ZnF2·4H2O (Pca21): theory against experiment

Volume. In the lab it is 8.39 Å³/atom (diffraction). Calculations give 8.03 Å³/atom with r2SCAN+rVV10.

Density. Measurements give 2.309 g/cm³. Calculations give 2.42 g/cm³ with r2SCAN+rVV10.